First-principles data

## intermetallic RhPd (R-3m, No. 166), (0001)-plane biaxial strain: +1.5%
DFT (PBEsol) results
calculated band gap: 0.00 eV

## YSc2GaN4 (I4/mmm), on the lattice of YSc2InN4
r2SCAN+D3(BJ) results
calculated band gap: 0.97 eV

## In2AlSb3 (indium aluminum antimonide) (P3m1, No. 156), -2% uniaxial deformation along [11-20]
PBE0 results
remark: doubtful: the step to a band edge, which was taken from another method's bands, may not hold here
calculated band gap: 1.63 eV

## GaAlAs2 (P3m1), -0.8% biaxial strain in the (0001) plane
DFT (PBEsol) results
calculated band gap: 0.79 eV

## α-SnS (Pnma, No. 62)
LDA (VWN) results
remark: doubtful
calculated band gap: 0.81 eV
observed: band gap = 1.16 eV (orthorhombic (GeS-type, Pnma), single crystal, 20 K, x-polarised optical absorption)

## zinc-blende AlP (F-43m, No. 216)
GW (G₀W₀@PBEsol) results
calculated band gap: 2.37 eV
observed: band gap = 2.45 eV (zincblende, 298 K, indirect)

## Sc6AlN7 (scandium aluminum nitride) (C2/m, No. 12)
hybrid DFT (HSE06) results
calculated band gap: 1.11 eV

## CrTeMoO9 (Amm2)
AM05 results
calculated band gap: 0.16 eV